Calculated properties

## anhydrous lithium hydroxide (R3m, no. 160), -4.5% uniaxial strain along [0001], other dimensions held
PBEsol results
remark: doubtful
shortest distance from O to its first shell of neighbours: 0.983 Å
longest distance from O to its first shell of neighbours: 0.983 Å

## Pb2Si3 (Cm, no. 8)
PET-MAD-S 1.6 (machine-learned potential) results
lowest optical phonon at the zone centre (negative if imaginary): 42.42 cm⁻¹

## SbAlO3 (P4mm), at 1 GPa
LDA results
volume: 11 Å³ per atom

## YScAlN3 (Imm2, no. 44), +3.6% uniaxial strain along [001], other dimensions held
LDA results
mean electron effective mass: 0.29 electron masses

## Mn3Fe3SnGe (P-6m2, no. 187), at 2.5 GPa
PBEsol results
net magnetic moment: 1.3 μB per atom

## TiMoRh3Co3 (P4mm, no. 99), +1.6% biaxial strain in the (001) plane, other dimensions held
PBEsol results
density of states within about 0.2 eV of the Fermi level: 0.861 states/eV per atom
energy relative to the unstrained cell: 11.87 meV/atom
mean in-plane stress, positive in tension: 9.057 GPa

## TiMoN2 (P-3m1, no. 164)
PBE results
volume: 10 Å³ per atom

## Mo4S4SeTe3 (Cm), +0.8% biaxial strain in the (100) plane
PBE+D3(BJ) results
remark: doubtful: the gap is so narrow that the bands may be inverted
mean electron effective mass: 0.62 electron masses

## NaCu3O2 (R-3m)
PBEsol results
remark: doubtful
lattice constant a: 6.002 Å

## CsCl-type VRu, +1% biaxial strain in the (001) plane
PBE results
remark: without LO-TO splitting
highest zone-center phonon frequency: 67 cm⁻¹

## Na2NiCl4 (I41/amd), spins ferromagnetic
PBEsol results
calculated band gap: 0.0 eV

## VGeSi (Fdd2), +0.75% uniaxial strain along [100]
r2SCAN results
longest distance from Ge to its first shell of neighbours: 2.796 Å
mean transverse strain: -0.137 %

## lead zirconium oxide (Pnma, no. 62), +3% uniaxial strain along [010]
HSE06@PBE results
calculated band gap: 3.7 eV

## cooperite (platinous sulfide), +1.5% biaxial strain in the (100) plane
PBEsol results
volume: 19 Å³ per atom
experiment: unstrained PtS (P42/mmc): volume = 18.36 Å³/atom (diffraction)

## W2Mo2S7Se (Pm, no. 6), -2.4% biaxial strain in the (001) plane
GFN1-xTB (tight binding) results
remark: doubtful: it relaxed to a cell whose proportions differ from the given one's by over 8%
mean electron effective mass: 0.98 electron masses

## GaI3O9 (P63, no. 173), +1.2% biaxial strain in the (0001) plane
PBE results
strain normal to the (0001) plane: -1.431 %

## B2 NiGa (Pm-3m, no. 221)
r2SCAN results
bulk modulus: 175 GPa

## Sn3Ge4Te7 (C2/m, no. 12)
optB86b-vdW results
remark: doubtful: it includes the strain energy of another functional's geometry
formation energy: -0.2 eV per atom

## titanium monosilicide (Cmmm, no. 65), -1.5% biaxial strain in the (001) plane
PET-OMAD-S (machine-learned potential) results
volume: 14 Å³ per atom

## WMo2Al (Ama2, no. 40), -2.4% uniaxial strain along [001]
r2SCAN results
longest distance from Al to its first shell of neighbours: 2.793 Å
mean transverse strain: 0.717 %

## HfZrTi2O8 (P422, no. 89)
PBEsol+U results
calculated smallest direct gap: 3.501 eV

## ScGaAl2O6 (P-3m1, no. 164)
PBEsol results
mean electron effective mass: 0.43 electron masses

## HfNbCN (P21/m, no. 11)
r2SCAN results
calculated band gap: 0.0 eV

## K2NiO2 (I4/mmm, no. 139), -2% biaxial strain in the (001) plane
PBEsol results
net magnetic moment: 0.4 μB per atom